Simulation summary

Crystal & Space group & Case & Method & Remark & Result & expt. \\
\hline
Au₂Pd₂SnSb (gold palladium tin antimonide) & Pmm2, #25 & at the lattice parameters of Au₂In₂SnSb & DFT (PBEsol) & - & near-Fermi-level density of states (DOS, window half-width ≈ 0.4 eV) 0.519 states/eV per atom & - \\
ordered Zr₀.₅Ti₀.₅Ge & Pmmn, #59 & - & DFT (PBE) & - & ΔE_f -0.5 eV per atom & - \\
MgAgN (magnesium silver nitride) & F4̄3m, #216 & - & PET-OMat-S (machine-learned potential) & - & elastic stiffness constant C11 172.2 GPa; elastic stiffness constant C12 61.55 GPa; elastic stiffness constant C44 -98.04 GPa & - \\
Ba₂ZrTiS₆ (barium zirconium titanium sulfide) & P3̄m1, #164 & biaxially strained by -3.6% in the (112̄0) plane, cell otherwise fixed & DFT (PBEsol) & - & energy relative to the unstrained structure 23.52 meV atom⁻¹; mean in-plane normal stress in the tension-positive convention -4.645 GPa & - \\
ordered SnS₁.₅Se₀.₅ & Cm, #8 & under biaxial strain of -1.5% in the (100) plane & PBE+D3(BJ) & - & distance from selenium to the furthest atom in its first coordination sphere 2.682 Å; lattice strain Δd/d_0 of the (100) planes 1.368 % & - \\
beta-quartz GeO2 & P6222 & - & r2SCAN meta-GGA & without LO-TO splitting & maximum zone-center phonon frequency (no LO-TO splitting) 1047 1/cm & GeO2 (rutile, P42/mnm): highest zone-centre phonon = 870 cm⁻¹ (B2g Raman) \\
Hf₂TiMoSi₂ (hafnium titanium molybdenum silicide) & P2₁/m, #11 & under biaxial strain of -1.2% in the (010) plane & DFT (PBE) & - & magnetic moment 0.1 μB per atom & - \\
RbBe₂BO₃F₂ & R32, #155 & - & r²SCAN+D3(BJ) & - & ΔE_f -3.0 eV per atom & - \\
TaNb₂N₃ (tantalum niobium nitride) & Amm2, #38 & - & PET-OMat-S (machine-learned potential) & - & ΔE_f -1.2 eV per atom & - \\
ordered Cd₀.₂₅Zn₀.₇₅S & P3m1, #156 & under biaxial strain of -1% in the (0001) plane & DFT (PBEsol) & - & reciprocal of the direction-averaged inverse hole effective mass 0.475 m_0; energy relative to the unstrained structure 1.908 meV atom⁻¹; mean in-plane normal stress in the tension-positive convention -1.376 GPa & - \\
La2NiSiS6 & P4/mmm & at 10 GPa & PET-OMat-S (machine-learned potential) & - & volume 18 A^3/atom & - \\
MgTe (magnesium telluride) & F4̄3m, #216 & - & PET-OMat-S (machine-learned potential) & - & volume 35 A^3/atom & MgTe (P63mc): volume = 33.00 Å³/atom (diffraction) \\
24R-SiC & R3m & - & MACE-MPA-0 (machine-learned potential) & - & volume 11 A^3/atom & volume = 10.37 Å³/atom (24-layer polytype, diffraction) \\
HfSnO₄ (hafnium tin oxide) & Cmmm, #65 & at the lattice parameters of HfGeO₄ & DFT-LDA & - & lowest zone-centre optic mode frequency (negative when imaginary) -145.1 1/cm; mean clamped-ion dielectric constant 4.262; n_∞ (orientational average) 2.064 & - \\
ScNi2 & Fd-3m & +1% biaxial strain in the (001) plane, other dimensions held & DFT (PBE) & - & theoretical band gap E_g 0.0 eV & - \\
HfZrTi₂Re₈ intermetallic & P3m1, #156 & - & DFT (PBE) & - & ΔE_f -0.3 eV per atom & - \\
zinc-blende ZnTe & - & - & PET-MAD-S 1.6 (machine-learned potential) & - & bulk elastic modulus 47 GPa & bulk modulus = 50 GPa \\
Hf₃GeO₈ & Cmmm, #65 & - & DFT (PBE) & - & ΔE_f -2.7 eV per atom & - \\
NiPt intermetallic & P3̄m1, #164 & - & LAK & doubtful & ΔE_f -0.1 eV per atom & NiPt (P4/mmm): formation enthalpy = -19 kJ/mol, or -0.096 eV/atom (298 K, calorimetry) \\
NbC (niobium carbide) & P6̄m2, #187 & - & DFT (PBEsol) & - & ρ 7.675 g cm⁻³; avg. NN distance r_NN 2.258 Å; lattice parameter along the a axis 3.029 Å; c-axis lattice parameter 2.856 Å; mean bond length between the C site and its 6 nearest neighbours 2.258 Å & NbC (face-centred cubic, Fm-3m): density = 7.8 g/cm³ \\
BaPdO2 & P4/mmm & - & r2SCAN meta-GGA & - & volume 16 A^3/atom & - \\
MoTiN₂ (molybdenum titanium nitride) & R3̄m, #166 & - & PET-OMat-S (machine-learned potential) & - & volume 10 A^3/atom & - \\
ordered Si₀.₅Ge₀.₅ & P6₃/mmc, #194 & - & PW91 & - & near-Fermi-level density of states (DOS, window half-width ≈ 0.2 eV) 0.373 states/eV per atom; average Fermi velocity 11.35 10⁵ m/s; E − E(Cm) 324.0 meV atom⁻¹ & - \\
Mo2CuCo & P3m1 & - & r2SCAN meta-GGA & - & ρ 9.458 g cm⁻³; avg. NN distance r_NN 2.596 Å; lattice parameter along the a axis 2.686 Å; c-axis lattice parameter 8.836 Å; mean bond length between the Cu site and its 12 nearest neighbours 2.664 Å & - \\